When Mn2CuO6 (P-31m) is calculated with r2SCAN, the theoretical density is 5.37 g/cc, the signed distance to the hull of all other phases (positive above) is 114 meV per atom, the cohesive energy E_c is 4.44 eV per atom and the density of states at the Fermi level is 0.65 per eV per atom.
We ran r2SCAN+rVV10 on MnCuKSe2 (I-4m2) and found that its magnetization M is 0.0 μ_B/atom.
We ran G0W0 with spin-orbit coupling on Pd3Li4O8 (R-3m) and found that its calculated band gap is 1.9 eV.
Experiment gives Rb2SnI6 (Fm-3m) a volume of 43.36 Å³/atom (diffraction). We ran r2SCAN+rVV10 on Rb2SnI6 (Fm-3m) and found that its mean atomic volume is 42 A^3/atom.
Experimentally, In2MgS4 (spinel, Fd-3m) has a density of 4.132 g/cm³ (X-ray density). We ran r2SCAN on In2MgS4 (P3m1) and found that its theoretical density is 3.72 g/cc, its signed distance to the hull of all other phases (positive above) is 81 meV per atom and its cohesive energy E_c is 3.58 eV per atom.
We ran HSE06 on Al2ZnSe4 (I-42m) and found that its ΔE_f is -1.0 eV per atom.
When GaNi2OF5 (I4_1md) is calculated with r2SCAN, the ΔE_f is -2.3 eV per atom.
We ran r2SCAN+rVV10 on Pb2C2O4Cl2 (C2/m) and found that its mean atomic volume is 16 A^3/atom.
When Cs3NbO6 (C2) is calculated with r2SCAN, the calculated band gap is 3.5 eV.
We ran r2SCAN on NaLiCu2S2 (Pmc21) and found that its clamped-ion permittivity ε_∞ computed with the r2SCAN functional is 5.27.
We ran PBE on Sn5Pb4Cs4 (I4mm) and found that its mean atomic volume is 49 A^3/atom.
We ran PBE on ZnBaLiNaAs2 (C2/m) (no spin) and found that its theoretical density is 4.13 g/cc and its cohesive energy E_c is 2.63 eV per atom.
We ran PBE on Sn2Ni3Sm (P6/mmm) and found that its ΔE_f is -0.3 eV per atom.
In the lab, ZnMoO4 (P2/c) shows an optical gap of 3.17 eV (at an unstated temperature, by optical absorption, on a powder of microcrystals). When ZnMoO4 (P3121) is calculated with HSE06, the calculated band gap is 5.6 eV.
We ran r2SCAN on 1T-VS2 (P-3m1) and found that its ΔE_f is -1.0 eV per atom.
When Be2LaH7 (P1) is calculated with HSE06, the calculated lowest direct bandgap is 4.09 eV.
When CuInGaO4 (P2/m) is calculated with r2SCAN, the ΔE_f is -1.6 eV per atom.
When Na2MoO3 (C2/m) is calculated with r2SCAN, the maximum on-site magnetic moment is 1.06 Bohr magnetons, the net magnetization is 0.00 T and the energy of the lowest non-ferromagnetic order relative to the ferromagnetic state is -21 meV per magnetic atom.
We ran PBE on NbVCl6 (Fdd2) and found that its theoretical density is 2.92 g/cc, its signed distance to the hull of all other phases (positive above) is 51 meV per atom, its cohesive energy E_c is 3.89 eV per atom and its density of states at the Fermi level is 0.65 per eV per atom.
We ran r2SCAN+U on PtNi2O4 (Imma) and found that its mean atomic volume is 11 A^3/atom.
Experimentally, Ag3AsSe3 (R3c) has a formation enthalpy of -102 kJ/mol (at 298 K, by electromotive force measurements). When Ag3AsSe3 (R3c) is calculated with r2SCAN+D4, the ΔE_f is -0.1 eV per atom.
We ran r2SCAN on SnGd3C (Pm-3m) and found that its modulus of elasticity in shear is 58 GPa and its tensile modulus is 141 GPa.
When Ga5CoMg (P4/mmm) is calculated with r2SCAN, the magnetization M is 0.0 μ_B/atom.
We ran r2SCAN+rVV10 on RbMn2Be2P3 (P4mm) and found that its magnetization M is 0.0 μ_B/atom.